- rhombohedral As1 Bi3 Te6 (R3m): r2SCAN+D4 calculated direct gap E$_{g}$^dir 0.51 eV
- 1T-HfS$_{2}$: HSE06+D3 calculated direct gap E$_{g}$^dir 2.67 eV, calculated band gap including spin-orbit coupling 1.57 eV, density 6.32 g/cm3, energy above the lowest-energy combination of other phases -80 meV/atom; vs measured: band gap 1.9 eV, density 6.03 g/cm³
- orthorhombic La$_{2}$Ti$_{2}$O$_{7}$ (Cmc2$_{1}$): hybrid DFT (HSE06) calculated direct gap E$_{g}$^dir 4.71 eV, calculated band gap including spin-orbit coupling 4.54 eV, density 5.80 g/cm3, energy above the lowest-energy combination of other phases 8 meV/atom; vs measured: La2Ti2O7 (monoclinic layered perovskite, P21): density 5.78 g/cm³ (theoretical density from unit cell); La2Ti2O7 (monoclinic perovskite, P21): band gap 3.8 eV
- rhombohedral Cd4 Hg1 Te5 (R3m): hybrid DFT (HSE06) calculated direct gap E$_{g}$^dir 1.02 eV; vs measured: Cd4 Hg1 Te5 (alloy, F-43m): band gap 1.05 eV (300 K, optical transmission)
- orthorhombic Cl1 O3 Sb1 Te1 (Pnma): hybrid DFT (HSE06) calculated direct gap E$_{g}$^dir 4.58 eV
- tetragonal Cd2 Ge1 Te4 (I$\bar{4}$): hybrid DFT (HSE06) calculated direct gap E$_{g}$^dir 1.29 eV
- BiVO4 (Pbcn): hybrid DFT (HSE06) calculated direct gap E$_{g}$^dir 3.73 eV
- orthorhombic K2 S4 Zn3 (Ibam): hybrid DFT (HSE06) calculated direct gap E$_{g}$^dir 3.81 eV; vs measured: K2 S4 Zn3 (P2/c): band gap 3.7 eV (powder, diffuse reflectance)
- gamma-Bi$_{2}$MoO$_{6}$: DFT (r2SCAN) calculated direct gap E$_{g}$^dir 2.43 eV, calculated band gap including spin-orbit coupling 2.39 eV; vs measured: band gap 2.7 eV (direct, approximate)
- orthorhombic Ca2 O7 Ta2 (Imma): hybrid DFT (HSE06) calculated direct gap E$_{g}$^dir 5.11 eV, density 6.45 g/cm3, energy above the lowest-energy combination of other phases 16 meV/atom
- NaCl-type GaN: DFT (r2SCAN) calculated direct gap E$_{g}$^dir 3.38 eV; vs measured: GaN (P63mc): band gap 3.42 eV (direct)
- Na2MgSiO4 (Pc): hybrid DFT (HSE06) calculated direct gap E$_{g}$^dir 5.77 eV
- Sr$_{2}$ZnGe$_{2}$O$_{7}$ melilite: hybrid DFT (HSE06) calculated direct gap E$_{g}$^dir 5.03 eV; vs measured: band gap 4.31 eV (powder, 295 K, diffuse reflectance)
- monoclinic Al4 Ge1 O8 (C2/m): hybrid DFT (HSE06) calculated direct gap E$_{g}$^dir 6.05 eV, calculated band gap including spin-orbit coupling 5.99 eV, density 4.00 g/cm3, energy above the lowest-energy combination of other phases 13 meV/atom; vs measured: Al4 Ge1 O8 (phase not stated): density 3.63 g/cm³
- orthorhombic Bi1 O5 Sr1 V1 (Pbca): r2SCAN+U calculated direct gap E$_{g}$^dir 3.79 eV
- triclinic Mn1 O32 S7 Te8 (P1): hybrid DFT (HSE06) calculated direct gap E$_{g}$^dir 2.04 eV